DFT results

With HSE06, we obtain for CdMg$_{2}$S$_{5}$Zn$_{2}$ (space group Pm) a computed electronic band gap of 3.17 eV.

Calculations on AcInO$_{3}$ (space group Pnma) with HSE06 yield a computed electronic band gap of 3.97 eV.

Calculations on MgHfO$_{3}$ (magnesium hafnate) (space group R3c) with PBE0 yield a computed electronic band gap of 7.65 eV.

With HSE06, we obtain for Ag$_{2}$F$_{2}$O$_{6}$Se$_{2}$Zr (space group Cmce) a computed electronic band gap of 4.05 eV. Experimentally, Ag2F2O6Se2Zr (Cmce) has a band gap of 3.12 eV (powder, 295 K, diffuse reflectance).